First-principles data

| Crystal | Symmetry | Case | Theory | Remark | Result | experimental value |
|---|---|---|---|---|---|---|
| In2AlP3 | P3m1 | - | PET-OMat-S (machine-learned potential) | - | atomic volume 24.5 Å³/atom | - |
| OsSi | P63/mmc | started as wurtzite | DFT (PBEsol) | - | density ρ 10.54 g cm⁻³; ⟨d_NN⟩ 2.347 angstrom; unit-cell edge length a 4.065 angstrom; c 4.807 angstrom; shortest interatomic distance involving Os 2.347 angstrom | OsSi (FeSi type, P213): density 13.71 g/cm³ |
| MgCd2ZnTe4 | Cm, No. 8 | uniaxial [001] strain of +0.5% | DFT (PBE) | - | conduction-band effective mass 0.09 m₀ | - |
| VCr2AlO6 | R3, No. 146 | biaxially strained by -2% in the (0001) plane | r²SCAN+rVV10 | not the ground state | calculated energy gap 0.93 eV | - |
| ferric oxide | R-3c, No. 167 | uniaxial [11-20] strain of +2% | DFT (PBE) | - | unit-cell edge length a 4.767 angstrom; c 13.26 angstrom; density ρ 6.006 g cm⁻³; ⟨d_NN⟩ 1.894 angstrom; minimum distance from O to its nearest neighbors 1.890 angstrom; longest O bond length in the first coordination shell 1.972 angstrom | unstrained Fe2O3 (hematite, R-3c): a = 5.035 Å (powder, natural sample, XRD Rietveld refinement); unstrained Fe2O3 (trigonal, R-3c): density 5240 kg/m³ (293 K) |
| Pb2RuGeO6 | I4/m, No. 87 | - | DFT (PBEsol) | - | net magnetization 0.20 μB per atom | - |
| tin monosulfide | Cmcm, No. 63 | using the SnSe cell parameters | rev-vdW-DF2 | - | calculated energy gap 0.82 eV | unstrained SnS (Pnma): band gap 1.1 eV |
| SnSSe | - | two-dimensional (2D) nanosheet, uniaxially strained in-plane by +0.75%, normal to a shortest lattice vector | MS2 | - | calculated energy gap 1.10 eV | - |
| tetragonal Mo2B | I4/mcm | -1% biaxial strain in the (001) plane | WC | - | DOS within ~0.2 eV of E_F 0.690 states/eV per atom | - |
| CdI2-type hafnium disulfide | - | biaxially strained by -3% in the (0001) plane | PBE+D3(BJ) | - | static relative permittivity 33.3 | unstrained HfS2 (P-3m1): static permittivity 23.1 (in the basal plane, infrared reflectivity) |
| HZO | I41/a, No. 88 | +3% (001) biaxial strain, out-of-plane dimension fixed | r2SCAN meta-GGA | - | E_strained − E_unstrained 35.60 meV per atom; mean biaxial stress (tension positive) 16.46 GPa | - |
| HfVS4 | P-3m1, No. 164 | biaxially strained by -2.4% in the (0001) plane | rev-vdW-DF2 | doubtful | DOS within ~0.2 eV of E_F 0.277 states/eV per atom; spin polarization around the Fermi energy 40.58 %; highest spin moment of any atom 0.977 μ_B; E_strained − E_unstrained 12.58 meV per atom | - |
| Ti4GeC3 | P-43m, No. 215 | - | DFT (PBEsol) | - | E_f 0.07 eV atom⁻¹ | - |
| NaCl-type sodium bromide | - | at a pressure of 4.5 GPa | GW (G₀W₀@PBE) | - | calculated energy gap 7.06 eV | NaBr (NaCl structure, Fm-3m) at ambient pressure: band gap 7.5 eV (approximate value) |
| WFeCu2Sb2 | P4mm, No. 99 | uniaxial [110] strain of +4.5% | DFT (PBEsol) | - | average lateral strain -1.026 % | - |
| GeSi3 | P-4m2 | +3% biaxial strain in the (100) plane | GFN1-xTB (tight binding) | without LO-TO splitting | highest Γ-point phonon frequency 413 cm⁻¹ | Si0.75Ge0.25 (diamond-type random alloy, Fd-3m): highest zone-centre phonon 502 cm⁻¹ (film, 300 K, Raman scattering) |